Calculated properties

| Compound | Space group | Case | Theory | Remark | Result | experiment |
|---|---|---|---|---|---|---|
| F6 Mn1 Ti1 | P-1, triclinic | - | PBEsol | - | volume 14.5 Å³ per atom | - |
| Fe2IrB3 | R32 | - | r²SCAN | - | density 10.40 g/cm³; mean distance to the nearest neighbour 2.040 Å; lattice constant a 4.805 Å; lattice constant c 8.057 Å; mean distance from the Ir site to its 6 nearest neighbours 2.124 Å | - |
| Mn3 Si2 Te6 | P-31c, trigonal | at 4.5 GPa | PBEsol | not the ground state | lattice constant a 6.931 Å; lattice constant c 11.52 Å; density 6.838 g/cm³; mean distance to the nearest neighbour 2.519 Å; shortest distance from Mn to its first shell of neighbours 2.662 Å; longest distance from Mn to its first shell of neighbours 2.746 Å | Mn3 Si2 Te6 (P-31c) at ambient pressure: a = 7.032, c = 14.249 Å (300 K, powder XRD) |
| In4 Mn1 Pd5 | P4/mmm, tetragonal | - | r²SCAN | not the ground state | density 10.25 g/cm³; mean distance to the nearest neighbour 2.794 Å; lattice constant a 3.245 Å; lattice constant c 16.10 Å; mean distance from the In site to its first shell of neighbours 2.981 Å | - |
| CaTi2O4-type MgAl2O4 | - | +3.6% biaxial strain in the (001) plane | r²SCAN | - | longest distance from Al to its first shell of neighbours 2.045 Å; strain normal to the (001) plane -1.704 % | - |
| C6H4N2S4 | P21/c | - | rVV10 | - | volume 12.9 Å³ per atom | volume 14.06 Å³/atom (291 K, diffraction) |
| Al3 Au1 Zr2 | R-3m, rhombohedral | - | PBEsol | - | density of states within about 0.2 eV of the Fermi level 0.724 states/eV per atom | - |
| Nb1 Sb1 Ta1 Zr1 | I4/mmm, tetragonal | - | r²SCAN | - | volume 19.9 Å³ per atom | - |
| Ge1 Pd1 Sm1 | Cmcm, orthorhombic | - | PBEsol+DMFT | 4f levels left out | calculated band gap 0.00 eV | - |
| Mn2Fe3Pt2Ni | Pmm2 | at 6 GPa | HSE06 | not the ground state; doubtful: it relaxed to a cell whose proportions differ from the given one's by over 8% | calculated band gap 0.00 eV | - |
| Hf2 Se4 Te2 V1 | C2/m, monoclinic | at 1.5 GPa | rev-vdW-DF2 | - | density of states within about 0.2 eV of the Fermi level 0.539 states/eV per atom; spin polarisation near the Fermi level 65.46 %; largest spin moment on one atom 1.394 μB | - |
| CuAl2SbSe2 | I-4m2 | - | MS-B86bl | - | mean electron mass 0.13 electron masses | - |